beryllium cadmium zinc selenide BeCdZnSe₃ (P3m1), (112̄0)-oriented surface, 5.9 Å thick film
functional: HSE06@PBE
computed direct gap Eg,dir: 2.907 eV

fcc Co, Al_{Co}, 1 out of 27
functional: PBE
substitutional energy: -0.88 eV

MnP-type NiSi (Pnma), Ga_{Si}, 1 out of 16
functional: PET-OMat-S (machine-learned potential)
substitutional energy: 0.24 eV

tin aluminum oxide SnAl₂O₄ (Ama2)
functional: SevenNet-0+D3(BJ) (machine-learned potential)
Debye temperature ΘD from the average sound velocity: 389.1 K

ordered In₀.₅Ga₀.₅Sb(112̄0) (P3m1), 4.5 Å thick film
functional: PET-MAD-S 1.6+D3(BJ) (machine-learned potential)
γ_surf: 0.49 J m⁻²

Zn₃SSeTe (P3m1), Bi_{S} (site 2 of 2), 1 out of 6
functional: r²SCAN+rVV10
remark: doubtful: it includes the strain energy of another functional's geometry
substitutional energy: 3.28 eV

chalcostibite CuSbS₂(100), 9.0 Å thick film
functional: PBEsol
γ_surf: 0.45 J m⁻²

FeCo2 (P-6m2), (11-20) surface, 7.3 Å film
functional: PBEsol
total magnetic moment per atom: 2.06 μ_B/atom

zinc-blende ZnS (F-43m), (110) surface, 9.5 Å film
functional: PBEsol
electron affinity χ: 3.63 eV
measured: electron affinity = 3.8 eV ((110) face, photoemission ionisation energy minus band gap)

cobalt nickel titanium oxide CoNiTi₂O₆ (R3), neutral V_{Ti} (site 2 of 2), 40-atom supercell, elemental reference states
functional: PBEsol
remark: not the ground state; doubtful
ΔEf: 7.33 eV

TiSi₃C₄(112̄0) (P3m1), 7.8 Å thick film
functional: PBEsol
electron affinity χ: 4.16 eV

IrPtGeSi (Pmn21), (100) surface, 7.2 Å film
functional: PBEsol
γ_surf: 1.91 J m⁻²

α-LiBO₂, neutral V_{B}, cell size N_atoms = 32
functional: PBEsol
computed widest band gap in the vicinity of the Fermi level: 3.259 eV
computed E_LUMO − E_HOMO: 0.907 eV
measured: undoped LiBO2 (P21/c): optical gap = 7.56 eV (vacuum-UV transmission cutoff)

barium silver tin sulfide BaAg₂SnS₄ (I222), (010)-oriented surface, 7.1 Å thick film
functional: WC
electron affinity χ: 4.11 eV

In₃Al₂P₂As₃(010) (Cm), 4.1 Å thick film
functional: PBEsol
γ_surf: 0.57 J m⁻²

TaRe intermetallic (Cmmm), neutral Re_{Ta}, in the rhenium-rich limit, using a cell of 32 atoms
functional: LDA
ΔEf: 0.33 eV

Ti3SeS2 (P-6m2), Hf substituting for Ti (next to 3 S and 3 Se), 1 in 12
functional: PBE
mean density of states in a window of roughly ±0.4 eV centred on EF: 0.360 states/eV per atom

Sn₂GeSiO₈ (P2/m)
functional: HSE06@PBE
computed electronic band gap: 2.94 eV

half-Heusler LiZnP
functional: PBE
computed electronic band gap: 1.34 eV
measured: band gap = 2.04 eV (direct)

B2 TiRu (Pm-3m), neutral Ti vacancy, 32-atom cell, Ru-rich
functional: MACE-MPA-0 (machine-learned potential)
ΔEf: 1.97 eV

Fe₂Pt₃Ni₃ intermetallic (Pmm2)
functional: LDA
mean density of states in a window of roughly ±0.4 eV centred on EF: 1.068 states/eV per atom
spin polarisation in the vicinity of the Fermi level: -44.34 %
largest on-site spin moment: 2.889 μB

fcc Ag(111), 12.0 Å thick film
functional: PBE
electron work function: 4.42 eV
measured: work function = 4.56 eV ((111) face)

ordered Ba₀.₂₅Sr₀.₇₅Cl₂ (Pm3̄m)
functional: LDA
orientationally averaged effective hole mass (harmonic average): 0.962 m_e
isotropic shear modulus μ (Hill approximation): 15.12 GPa
Hill Young's modulus EH: 40.69 GPa
highest phonon frequency at q = 0 for the cell used in the calculation: 218.5 1/cm
E_mix (ref. SrCl₂ and BaCl₂, both Fm3̄m): 5.929 meV atom⁻¹
VRH Poisson's ratio: 0.345

TaNb₂Al₉ intermetallic (Immm), neutral Hᵢ, cell size N_atoms = 36
functional: TPSS
remark: doubtful: the average over energy may be far from the value at the Fermi level itself, and can even change the other way
mean density of states in a window of roughly ±0.4 eV centred on EF: 0.177 states/eV per atom

SnSi2 (I41/amd), (110) surface, 3.5 Å film
functional: LDA
electron work function: 4.63 eV

Pd₂Cu₃ intermetallic (R3̄m), (101̄1)-oriented surface, 7.0 Å thick film
functional: PBE
γ_surf: 1.56 J m⁻²

Cd₄S₃O (P4̄3m)
functional: SevenNet-l3i5 (machine-learned potential)
E_f: -0.70 eV per atom

orthorhombic BaCl₂ (Pnma), neutral V_{Cl} (3-fold site), cell size N_atoms = 24
functional: r²SCAN
average outward relaxation of the first-neighbor shell around the defect: 0.010 Å
largest host-atom relaxation distance: 0.044 Å

rock-salt TiN(110) (Fm3̄m), 10.4 Å thick film
functional: WC
electron work function: 2.86 eV
measured: TiN (Fm-3m): work function = 4.5 eV

WMoC (I-4m2), neutral H interstitial, 30-atom cell
functional: r²SCAN
largest host-atom relaxation distance: 0.050 Å

Ga2Al2P3Sb (R3m), As substituting for Sb, 1 in 4
functional: PBE+D3(BJ)
computed widest band gap in the vicinity of the Fermi level: 0.396 eV
computed E_LUMO − E_HOMO: 0.396 eV

CuPt-ordered GaAs₀.₅Sb₀.₅(112̄0) (R3m), 4.2 Å thick film
functional: revPBE
electron affinity χ: 3.46 eV